PET-OMAD-S (machine-learned potential) predicts that PbGeSi4 in No. 156 (remark: without LO-TO splitting) has a highest-frequency Γ mode without LO–TO splitting of 449 1/cm.
GGA-PBEsol gives Bi2NbHf3P2 in No. 156 (remark: without LO-TO splitting) a highest-frequency Γ mode without LO–TO splitting of 407 1/cm.
PET-OMat-S (machine-learned potential) gives Pt3Cu2 in R-3m (at 12 GPa) (remark: without LO-TO splitting) a highest-frequency Γ mode without LO–TO splitting of 267 1/cm.
PET-MAD-S 1.6+D3(BJ) (machine-learned potential) gives Ba4Ge3O10 in No. 139 (ε_[110] = -0.75%, uniaxial) (remark: without LO-TO splitting) a highest-frequency Γ mode without LO–TO splitting of 613 1/cm.
r2SCAN+D3(BJ) predicts that GaBr in No. 12 (at the lattice parameters of GaCl) (remark: without LO-TO splitting) has a highest-frequency Γ mode without LO–TO splitting of 343 1/cm.
PET-MAD-S 1.6 (machine-learned potential) gives In5P2AsSb2 in I-4m2 (remark: without LO-TO splitting) a highest-frequency Γ mode without LO–TO splitting of 303 1/cm.
PET-OMat-S (machine-learned potential) gives NiCoIn2Sb2 in No. 160 (remark: without LO-TO splitting) a highest-frequency Γ mode without LO–TO splitting of 187 1/cm.
r²SCAN predicts that SnIn2SrO6 in No. 146 (remark: without LO-TO splitting) has a highest-frequency Γ mode without LO–TO splitting of 641 1/cm.
r2SCAN+D3(BJ) predicts that PtTiS3Se in No. 156 ((0001) biaxial strain, ε = +1.6%) (remark: without LO-TO splitting) has a highest-frequency Γ mode without LO–TO splitting of 345 1/cm.
GFN1-xTB (tight binding) predicts that Zr2S in No. 194 (remark: without LO-TO splitting) has a highest-frequency Γ mode without LO–TO splitting of 157 1/cm.
PET-OMAD-S+D3(BJ) (machine-learned potential) predicts that Zr2SnS5Se in P3m1 (at 2 GPa) (remark: without LO-TO splitting) has a highest-frequency Γ mode without LO–TO splitting of 362 1/cm.
HSE06+D3(BJ) predicts that AlIn3S6 in No. 8 (+1.2% [100]/[010] shear strain) (remark: without LO-TO splitting) has a highest-frequency Γ mode without LO–TO splitting of 556 1/cm.
MACE-MPA-0 (machine-learned potential) gives Pt2P3N in P21 (-4.5% uniaxial strain along [010]) (remark: without LO-TO splitting) a highest-frequency Γ mode without LO–TO splitting of 590 1/cm.
r2SCAN+D3(BJ) gives SnGeSe4 in No. 12 (remark: without LO-TO splitting) a highest-frequency Γ mode without LO–TO splitting of 273 1/cm.
GGA-PBEsol gives V2Mg3O8 in No. 64 ((100) biaxial strain, ε = +1.5%) (remark: without LO-TO splitting) a highest-frequency Γ mode without LO–TO splitting of 905 1/cm.
r2SCAN+rVV10 gives TiZr2S3Se3 in P3m1 (remark: without LO-TO splitting) a highest-frequency Γ mode without LO–TO splitting of 341 1/cm.
r²SCAN gives tetragonal InAgS2 (ε_[100] = -1%, uniaxial) (remark: without LO-TO splitting) a highest-frequency Γ mode without LO–TO splitting of 324 1/cm.
r²SCAN predicts that 27R-SiC in R3m (-1.6% biaxial strain in the (0001) plane) (remark: without LO-TO splitting) has a highest-frequency Γ mode without LO–TO splitting of 981 1/cm. Experiment gives unstrained SiC (3-layer polytype, F-43m) a highest zone-centre phonon of 795 cm⁻¹ (Raman).
r²SCAN predicts that tetragonal SiS2 in I-42d (remark: without LO-TO splitting) has a highest-frequency Γ mode without LO–TO splitting of 546 1/cm. In experiments on SiS2 (bulk chain structure of edge-sharing tetrahedra, Ibam), the highest zone-centre phonon is 630 cm⁻¹ (Raman).
GGA-PBEsol predicts that GaHf2Sb3 in No. 115 (remark: without LO-TO splitting) has a highest-frequency Γ mode without LO–TO splitting of 202 1/cm.
HSE gives LaIn2Al in P4/mmm (remark: without LO-TO splitting) a highest-frequency Γ mode without LO–TO splitting of 206 1/cm.
MACE-MPA-0 (machine-learned potential) predicts that ZnAuNiSr in No. 160 (remark: without LO-TO splitting) has a highest-frequency Γ mode without LO–TO splitting of 186 1/cm.
HSE predicts that RuSc2Mg in No. 123 (at the lattice parameters of MgSc2Zr) (remark: without LO-TO splitting) has a highest-frequency Γ mode without LO–TO splitting of 282 1/cm.
HISS gives CrTaSiC3 in No. 156 (remark: without LO-TO splitting) a highest-frequency Γ mode without LO–TO splitting of 757 1/cm.